First-principles data

r2SCAN+rVV10 gives the (010) surface of Sr2CoReO6 in P21/c (8.3 Å film) (remark: not the ground state; doubtful) a net moment of 0.27 μB per atom.
PET-OMat-S (machine-learned potential) predicts that a neutral Al self-interstitial in CaPtAuAl2 in P4/nmm, tetragonal (30-atom cell, from the pure elements) (remark: doubtful: a label or description may not fit the structure that was computed) has a defect formation energy of 1.05 eV.
Measurements on MgV2O6 (C2/m) find a volume of 11.28 Å³/atom (diffraction). PET-OMAD-S (machine-learned potential) gives MgV2O6 in C2/m, monoclinic a volume of 13.1 Å³ per atom.
DFT-LDA predicts that the (1 1 0) surface plane of anti-PbCl2-type Cs2S (13.5 Å film) has an ionization potential of 2.76 eV.
r2SCAN+rVV10 gives As substituting for O in LiNbO3-type NiTiO3 (1 in 24) (remark: not the ground state) a net spin moment of the cell of 15 μB and a largest spin moment on one atom of 1.663 μB.
HSE gives Mo substituting for Zr in SrZrO3 in Pnma, orthorhombic (25% Mo) (remark: doubtful: the cell isn't fully relaxed) a calculated widest gap near the Fermi level of 1.600 eV, a calculated gap between filled and empty levels of 1.330 eV, a net spin moment of the cell of 2 μB and a largest spin moment on one atom of 1.230 μB.
r²SCAN predicts that a neutral Bi-on-Sb antisite in K4Ag2SbBi in Amm2, orthorhombic (32-atom cell) has a mean outward shift of the defect site's first shell of neighbours of 0.032 Å and a largest shift of a host atom of 0.039 Å.
Experimentally, CuAlSe2 (I-42d) has a volume of 21.54 Å³/atom (diffraction). HSE predicts that CuAlSe2 in P4_2/m, tetragonal has a volume of 28.8 Å³ per atom.
r2SCAN+SOC predicts that Sr3PdP4 in Immm, orthorhombic (remark: doubtful: it includes the strain energy of another functional's geometry) has an energy of formation of -1.08 eV per atom.
GGA-PBEsol predicts that a neutral Ni vacancy (site 1 of 4) in Sc3Ni8In in P3m1 (36-atom cell, from the pure elements) has a defect formation energy of 1.99 eV.
HSE predicts that Cl substituting for S in Cd4SSe3 in Pmm2, orthorhombic (1 in 4) has a calculated widest gap near the Fermi level of 1.422 eV and a calculated gap between filled and empty levels of 0.000 eV.
r2SCAN+D3(BJ) predicts that Cd substituting for Sc in ScCu2InO4 in C2/m (1 in 4) has a calculated widest gap near the Fermi level of 1.294 eV and a calculated gap between filled and empty levels of 0.000 eV.